When Tl2PbSb2Te5 in R3m is calculated with r2SCAN+rVV10, the volume is 33.7 Å³ per atom.
When CuFeSe2 in P-42m is calculated with r²SCAN, the density is 5.53 g/cm³ and the cohesive energy is 3.77 eV/atom. As measured, CuFeSe2 (eskebornite, Pm-3m) has a density of 5.44 g/cm³ (calculated from X-ray cell).
We ran r²SCAN on Sr3Mn2Al2As2O5 in #139 and found that its volume is 14.8 Å³ per atom.
When Ga3O4F in P-3 is calculated with r2SCAN+rVV10, the shear modulus is 55.2 GPa and the Young's modulus is 144 GPa.
When Ba2Cu4Zr3S10 in #12 is calculated with r2SCAN+rVV10, the magnetic moment is 0.00 μB per atom.
We ran GGA-PBE on 1T-CrTe2 and found that its largest atomic moment is 2.69 μB, its magnetisation is 0.36 T, its size of the spin polarisation at Fermi level is 45 % and its lead of parallel spins over the best other order is 17 meV per magnetic atom. As measured, CrTe2 (P-3m1) has a saturation moment per atom of 0.5667 μB.
When Ru2B in #58 is calculated with GGA-PBE, the calculated band gap is 0.00 eV.
When Sr5PdSn4 in #2 is calculated with r²SCAN, the volume is 33.7 Å³ per atom.
When antiperovskite MgCo3C in Pm-3m is calculated with r2SCAN with spin-orbit coupling, self-consistent, the self-consistent anisotropy constant K in r2SCAN is -1.39 MJ/m³ and the self-consistent anisotropy energy per magnetic atom in r2SCAN is -0.233 meV.
When BeB2O4 in #9 is calculated with HSE, the formation energy is -2.59 eV per atom.
We ran r²SCAN on Na2AuTl in Cmcm (no spin) and found that its formation energy is -0.20 eV per atom.
When Na2SrSe2 in P-3m1 is calculated with G0W0 with the Wannier-Mott model (from r2SCAN) (remark: with the binding by the Wannier-Mott model), the calculated optical gap by G0W0 and the Bethe-Salpeter equation is 4.14 eV.
We ran r2SCAN+U+rVV10 on LiFeMoI6 in P312 and found that its magnetic moment is 0.00 μB per atom.
We ran r2SCAN+rVV10 on KTaS3 in #36 and found that its calculated band gap is 0.48 eV.
We ran r²SCAN on CdB2O4 in #15 and found that its volume is 10.6 Å³ per atom.
We ran r2SCAN+rVV10 on Ca2FeCoB2 in #115 (remark: the magnetic order is undecided) and found that its magnetic moment is 0.00 μB per atom.